DFT results

Calculations on the (10-12) surface of OsB (space group P63/mmc) with DFT (PBE) yield a surface energy γ of 2.1 J/m^2.
With r²SCAN+rVV10, we obtain for BaRuP (barium ruthenium phosphide) (space group P4/nmm) an atomic volume of 27 Å³/atom.
Calculations on Cs3MgBrCl4 (space group I4/mcm) with r2SCAN meta-GGA yield an ε∞ (r2SCAN) of 2.55.
With r2SCAN meta-GGA, we obtain for TaWSi4 (tantalum tungsten silicide) (space group F222) an atomic volume of 14 Å³/atom.
With r2SCAN meta-GGA, we obtain for NaAlGe2O6 (space group C2) a theoretical density of 4.40 g/cm3, an energy above the convex hull of competing phases of 56 meV per atom and an E_coh per atom of 5.15 eV atom⁻¹.
Calculations on three-coordinated fluorine with a neighboring tin atom in a 5 nm HfO2 dielectric with a 3.4 nm SiO2 underlayer with HSE06 defect levels and relaxation energies in a Poisson and trap-rate device model yield a memory window of 3.92 V, a log₁₀(t_ret/s) of 6.83 and a common logarithm of the time to erase in seconds of -1.08.
Calculations on a crystal of ZnO with lithium doping of 10^20.4 per cm³, thermally annealed at 800 °C following 1300 °C growth at anion share 1 under hydrogen at 10^0 bar with HSE (33% exact exchange) defect energies in mass-action equations (remark: hydrogen from H2 or its compound with the anion, whichever gives it the lower chemical potential) yield an EF (T = 300 K) of 0.525 eV, a log₁₀ of the concentration of compensating charges in cm⁻³ of 19.61, a common logarithm of the solubility per cubic centimeter of 20.74 and a dopant supersaturation of -0.0613 eV.
Calculations on RbLa2H2S2 (space group P-3m1) with r2SCAN meta-GGA yield an atomic volume of 24 Å³/atom.
With r2SCAN meta-GGA, we obtain for LaPtAl2 intermetallic (space group Cmcm) an atomic volume of 21 Å³/atom.
Calculations on BaAcTe2 (space group R-3m) with r2SCAN meta-GGA yield a formation energy from the elements of -1.9 eV atom⁻¹.
Calculations on LiSbTeO6 (space group P312) with r²SCAN+rVV10 yield a formation energy from the elements of -1.5 eV atom⁻¹.
Calculations on Dy2MgPd2 (space group P4/mbm) with r2SCAN meta-GGA (remark: 4f moments left out) yield a magnetization M of 0.0 μB per atom.
With r2SCAN meta-GGA, we obtain for Zr2ON2 (space group Iba2) a theoretical density of 5.76 g/cm3, an energy above the convex hull of competing phases of -13 meV per atom and an E_coh per atom of 7.16 eV atom⁻¹.
Calculations on Si: silicon with 2 Pd and 1 H added, in charge state −1, structure 857d51 with r2SCAN meta-GGA yield a total energy change from the initial state of -0.35 eV.
With HSE06 hybrid DFT, we obtain for α-Hg3S2Cl2 a calculated Eg of 3.1 eV. Experimentally, it has a band gap of 2.56 eV (indirect).
Calculations on AcOBr (space group P4/nmm) with r2SCAN meta-GGA yield an atomic volume of 24 Å³/atom. Measurements on it find a volume of 22.62 Å³/atom (diffraction).
Calculations on NaVTeO6 (space group P-421m) with r²SCAN+U yield a calculated minimum vertical gap between the valence and conduction bands of 1.48 eV.
With r2SCAN meta-GGA, we obtain for the (10-11) surface plane of YRh3B2 (yttrium rhodium boride) (space group P6/mmm) a surface energy γ of 1.9 J/m^2.
Calculations on K2BeO2 (potassium beryllium oxide) (space group P21/c) with r2SCAN meta-GGA yield an atomic volume of 16 Å³/atom.
With RPBE, we obtain for the (001) surface plane of BaCuGe (barium copper germanide) (space group Pnma) a RPBE energy barrier for dissociative chemisorption of NH3(g) of 0.41 eV, an activation barrier Ea for NH3(ads) dissociation calculated with the RPBE functional of 0.89 eV, a RPBE energy of the NH3 dissociation transition state relative to the gas-phase molecule and clean surface of 0.41 eV, a RPBE molecular adsorption energy of NH3 of -0.48 eV and a final-state energy EFS for NH3 dissociation (adjacent fragments, RPBE) of -0.61 eV.
Calculations on Al-doped 4H-SiC (10^19.05 cm⁻³) grown at 1900 °C with an anion share of 0.8 with HSE06 with PBEsol spin-orbit shift and charged-cell correction yield an acceptor ionization energy of 0.213 eV.
With r2SCAN meta-GGA, we obtain for ZrSb (zirconium antimonide) (space group Cmcm) an atomic volume of 24 Å³/atom.
With r2SCAN meta-GGA, we obtain for KCu3S2 (space group P-3m1) a magnetization M of 0.0 μB per atom.
Calculations on K2Mg2(SO4)3 (space group P213) with NEVPT2 yield a Ni(II) ³T2 crystal-field band energy of 0.82 eV, a Ni²⁺ ³T_1(F) absorption band energy of 1.40 eV and a ligand-field excitation energy to the ³T_1(P) state of nickel(II) of 3.09 eV.
Calculations on the C-terminated 3C-SiC(111) surface functionalized with ⅔ CN and ⅓ P with VASP (PBE) yield a grafting energy (ΔE_graft) of 0.398 eV per site, an E_vac − E_VBM of 10.0 eV and an electron affinity (EA) of 8.67 eV.
Calculations on Br|Si2|Br at −1.5% strain with 20×10¹² holes per cm² with our DFT code (LDA, charged gate) yield an electric-field-induced change in Eg of -7 meV.
With VASP (RPBE), we obtain for Ru(0001) at 200 °C and 100 Pa a lowest swap energy with the first subsurface layer of 0.00 eV, a barrier to reaction between OH and H of 1.12 eV and a log10 of the time to clean the surface in seconds of 4.19.
Calculations on AlSbO3 (space group R-3) with HSE06+D3 yield a magnetization M of 0.0 μB per atom.
Calculations on Y2O3 with a vacant four-coordinated site next to titanium and aluminum under Δμ(O) = −2 eV conditions with our DFT code (r²SCAN, Freysoldt) yield a trap depth Et for the first electron of 1.98 eV and an effective Hubbard U of the defect of 0.494 eV.
With r²SCAN+rVV10, we obtain for the (100) surface plane of Pb3Mg4TiO12 (lead magnesium titanium oxide) (space group P1) a depth of the valence band maximum below the vacuum level in semilocal DFT of 7.62 eV and an electron affinity (semilocal DFT) of 5.74 eV.
With r2SCAN meta-GGA, we obtain for NdSeF (space group P4/nmm) (remark: 4f moments left out) a magnetization M of 0.0 μB per atom.
With VASP (PBEsol with hybrid band edges), we obtain for (Zn, Te)-codoped InSe (10^18.22 and 10^20.7 cm⁻³, respectively) grown at 650 °C, an anion share of 1 and a hydrogen partial pressure of 10^0 bar a log10 of the hole concentration in cm⁻³ of 15.43.